Simulation summary

monoclinic MnSbO3 (C2/c) (without spin polarization) was studied in PBEsol+U, where its volume per atom equals 11 Å³ per atom.

Within DFT (r2SCAN), tetragonal LaNbO4 (lanthanum niobate) (P-4m2) (in the unit cell of LuNbO4) (remark: without LO-TO splitting) is found to have a top zone-centre optical mode of 750 cm⁻¹. Experiment gives unstrained LaNbO4 (monoclinic fergusonite, C2/c) a highest zone-centre phonon of 803.4 cm⁻¹ (powder, 300 K, Raman spectroscopy).

Hf2ZrSe6 (P-3m1) was studied in hybrid DFT (HSE06), where its computed VBM–CBM gap equals 0.8 eV.

Within DFT-PBE, trigonal ScAlP2 (P3m1) is found to have a C13 of 54.98 GPa, a C33 of 104.9 GPa, a C44 of 10.81 GPa, a Poisson's ratio ν_H in the Hill approximation of 0.383, a longitudinal wave velocity of the polycrystalline aggregate of 6.260 km/s and an aggregate shear-wave velocity V_S of 2.723 km/s.

CsCl-type YZn was studied in DFT-PBEsol, where its density equals 5.875 g/cm3, its average nearest-neighbor distance equals 3.048 angstrom, its a equals 3.520 angstrom and its average distance from the Y site to its 8 nearest neighbors equals 3.048 angstrom. Experiment gives it a = 3.577 Å (CsCl type, 298 K).

Within PET-OMAD-S (machine-learned potential), rhombohedral ordered Hf0.5Zr0.5C (R-3m) (applied [1-100]–[11-20] shear of +2.25%) is found to have an elastic strain energy of 2.865 meV per atom and a σ_shear of 3.321 GPa.

Within PBE0@PBE, In2AlP2As (I-4m2) is found to have a computed VBM–CBM gap of 2.2 eV.

Within DFT-PBEsol, orthorhombic MgInP2C2 (Pmm2) is found to have a computed VBM–CBM gap of 0.0 eV.

Within DFT (LDA), rhombohedral graphite (carbon) (remark: without LO-TO splitting) is found to have a top zone-centre optical mode of 1599 cm⁻¹. When C (diamond, Fd-3m) is measured, the highest zone-centre phonon is 1332 cm⁻¹ (single crystal, T2g, Raman).

Within LAK, tetragonal ordered Hf0.5Ti0.5N (P4/mmm) ((001) in-plane biaxial strain of +1.5%) is found to have a volume per atom of 11 Å³ per atom.

Within DFT (r2SCAN), orthorhombic W2TiVO8 (Pmmm) (applied [010]–[001] shear of +1.8%) (remark: doubtful) is found to have a σ_shear of 0.935 GPa.

tetragonal Mn (manganese) (I4/mmm) was studied in DFT (LDA) (remark: doubtful), where its magnetic moment equals 0.0 μB per atom.

Within PET-OMat-S (machine-learned potential), rhombohedral PtPdNi2 (R3m) is found to have a volume per atom of 13 Å³ per atom.

Within DFT-PBE, trigonal Li2PtC2 (P-3m1) (-0.5% uniaxial strain parallel to [11-20]) is found to have a DOS within ~0.2 eV of E_F of 0.022 states/eV per atom, an elastic strain energy of 0.047 meV per atom and a σ_uniaxial (tensile > 0) of -0.137 GPa.

Hf3ZrO8 (Cmmm) (at 7.5 GPa) was studied in DFT (r2SCAN), where its maximum first-shell Zr–neighbour separation r_max equals 2.181 angstrom and its dilatation ΔV/V equals -2.567 %.

B2 WMo (Pm-3m) was studied in MS2, where its DOS within ~0.2 eV of E_F equals 0.488 states/eV per atom and its mean Fermi velocity ⟨v_F⟩ equals 6.450 10⁵ m/s.